Computed values

According to hybrid DFT (HSE06), trigonal W2Si3C5 in No. 156 has a ΔEf of 0.24 eV atom⁻¹.
At the B1WC level, cubic NaBaScWO6 in No. 216 shows a calculated Eg of 3.59 eV.
According to r2SCANh, rhombohedral YSc3O6 in No. 148 has a calculated Eg of 5.66 eV.
According to DFT (PBEsol), cubic SrCa3Cl8 in No. 221 has a mean electronic dielectric constant ε∞ of 3.171, a mean long-wavelength refractive index of 1.781 and a refractive index difference ne − no of 0.000.
At the DFT (PBEsol) level, tetragonal TaRu3Ge2 in No. 123 (+1.6% uniaxial strain along [001]) shows an average DOS within approximately ±0.2 eV of the Fermi level of 0.605 states/eV per atom and a uniaxial stress σ (positive in tension) of 3.787 GPa.
According to PET-OMAD-S (machine-learned potential), Hf2AlC in R-3m has an elastic stiffness constant C44 of 76.31 GPa, a ν_VRH of 0.229, a speed of sound (longitudinal, polycrystalline) of 4.794 km/s, a shear sound speed (polycrystalline) of 2.843 km/s and a θD^el of 369.8 K.
According to DFT (PBEsol), trigonal K3ClBr2 in No. 164 (at 1.5 GPa) has a volume per atom of 31.0 Å^3/atom.
According to DFT (r2SCAN), rhombohedral In5Ga2P5As2 in No. 160 has a mh* (harmonic average over directions) of 0.181 m_e.
At the hybrid DFT (HSE06) level, Hf2V2CN3 in P4/mmm (remark: doubtful) shows a largest local spin magnetic moment μ_spin of 1.549 μ_B.
According to r2SCAN+rVV10, rock-salt lead sulphide has a volume per atom of 26.2 Å^3/atom. As measured, it has a volume of 25.98 Å³/atom (200 K, diffraction).
At the hybrid DFT (HSE06) level, tetragonal Ca2SnO4 (dicalcium stannate) in No. 139 shows a volume per atom of 13.7 Å^3/atom. Measurements on Ca2SnO4 (Pbam) find a volume of 13.02 Å³/atom (diffraction).
At the DD-r2SCANH level, hexagonal WSSe in No. 187 (+1.2% shear strain between [1-100] and [0001]) shows a calculated Eg of 1.42 eV. When WSSe (P3m1) is measured, the optical gap is 1.9 eV (film, 1 layer, 0 K, photoluminescence).
According to DFT (r2SCAN), monoclinic BeAg2IBr3 in No. 8 has a volume per atom of 31.1 Å^3/atom.
At the DFT (LDA) level, Sc3BiSbTe in C2/c shows a calculated Eg of 0.00 eV.
At the optB88-vdW level, cubic LuAg2Al in No. 225 shows a volume per atom of 19.1 Å^3/atom.
According to DFT (r2SCAN), monoclinic Hf3Fe2CoPt6 in No. 12 has a magnetic moment of 0.44 μ_B/atom.
According to DFT (r2SCAN), hexagonal NbCoGe in No. 186 has an average DOS within approximately ±0.2 eV of the Fermi level of 0.240 states/eV per atom.
At the PET-OMat-S (machine-learned potential) level, HfNiCuIn in F-43m (remark: without LO-TO splitting) shows an ω_max(Γ) of 175 1/cm.
At the DFT (PBEsol) level, rhombohedral Lu4Al3N7 in No. 160 (remark: without LO-TO splitting) shows an ω_max(Γ) of 686 1/cm.
At the DFT (r2SCAN) level, 15R-SiC in R3m (at 20 GPa) shows a volume per atom of 9.6 Å^3/atom. In experiments on SiC (P3m1) at ambient pressure, the volume is 10.35 Å³/atom (diffraction).
At the DFT (PBEsol) level, monoclinic BeCd3SeTe3 in No. 8 (remark: doubtful) shows a static k value of 11.2.
According to r2SCAN+D3(BJ), MgNaAgSnS4 in I-4 has an effective mass of electrons of 0.26 m_e.
At the PET-MAD-S 1.6 (machine-learned potential) level, trigonal In5Cu in No. 164 shows a ΔEf of 0.05 eV atom⁻¹.
At the revTPSS level, CsCl-type cadmium monoxide shows a ΔEf of -0.73 eV atom⁻¹. In experiments on CdO (cubic, Fm-3m), the formation enthalpy is -60.86 kcal/mol (298 K).